TiO2 (P3221) by HSE06 => calculated band gap 4.9 eV; vs observed: TiO2 (phase not stated): band gap 3.0 eV (298 K)
In, slab model of the (001) surface, ca. 13 Å thick, outermost indium exchanged for zinc by PBEsol => calculated band gap 0.0 eV
smithsonite (ZnCO3) by r2SCAN => calculated band gap 4.4 eV
Li2HCl (R-3m), (11-20) surface, 5.0 Å film by PBEsol => calculated band gap 3.3 eV
monoclinic Ge2BiSbS5 (Cm) by mBJ => calculated band gap 0.6 eV
orthorhombic TiZrGe2O8 (Immm) by PBE0+D3(BJ) => calculated band gap 3.9 eV
NiAs-type NiTe (P63/mmc), (10-10) surface, 10.3 Å film by LDA => calculated band gap 0.0 eV
Rh5Ir, slab model of the (100) surface, t_film ≈ 13 Å, surface ∥ parent {111}_cubic by PBEsol => calculated band gap 0.0 eV
tetragonal InSi2NbO8 (I-4m2) by HSE06@PBE => calculated band gap 5.1 eV
orthorhombic Zn2HgS2Se (Imm2) by HSE06@PBE => calculated band gap 1.6 eV
gamma-Si3N4 (Fd-3m) by LDA (VWN) => calculated band gap 3.3 eV; vs observed: band gap 4.8 eV (cubic spinel, powder, soft X-ray absorption and emission spectroscopy)
AlIn2GaAs4 (P-42m) by B3LYP => calculated band gap 1.4 eV
alpha-GeSe (Pnma), sheet, 3 layers by PBE => calculated band gap 0.9 eV; vs observed: GeSe (Pnma): band gap 1.26 eV (nanostructure, 4 layers, diffuse reflectance)
(010)-oriented orthorhombic NbTaN2 surface (Pmm2), slab thickness = 4.4 Å by PBEsol => calculated band gap 0.0 eV
trigonal Ga2TeSe (P-3m1), 2D slab, 1 monolayer by HSE06 => calculated band gap 2.1 eV; vs observed: GaTe0.5Se0.5 (alloy, monoclinic, C2/m): band gap 1.8 eV (nanostructure, photoluminescence)
tetragonal CdBaO2 (P4/mmm) by PBE+D3(BJ) => calculated band gap 0.0 eV
(11-20)-oriented trigonal InCuSe2 surface (P3m1), slab thickness = 8.1 Å by PBE => calculated band gap 0.7 eV; vs observed: bulk InCuSe2 (chalcopyrite, I-42d): band gap 1.04 eV (single crystal, 300 K, spectroscopic ellipsometry)
zircon (ZrSiO4), (110)-oriented surface, slab thickness = 9.4 Å by HSE06@PBE => calculated band gap 6.3 eV; vs observed: bulk ZrSiO4 (body-centred tetragonal, I41/amd): band gap 6.5 eV (approximate experimental value)
(11-20)-oriented trigonal ZrSiC2 surface (P3m1), slab thickness = 8.2 Å by HSE06 (remark: doubtful: the cells may differ in a second way, such as a distortion that only some of them made, so their differences needn't come from the stated change) => calculated band gap 1.0 eV
orthorhombic SnCs2I3Cl3 (Fmm2) by PBEsol => calculated band gap 0.8 eV
tetragonal Ga2In3P5 (I-4m2) by PBE => calculated band gap 0.7 eV
monoclinic GeSiP2 (Cm), 2D slab, 1 monolayer by HSE06@PBE => calculated band gap 2.4 eV
tetragonal K2Na2HCl3 (I4/mmm) by RPBE => calculated band gap 3.8 eV
monoclinic BiSbTe3 (Cm), 2D slab, N = 2 layers by PBE+D3(BJ) => calculated band gap 0.5 eV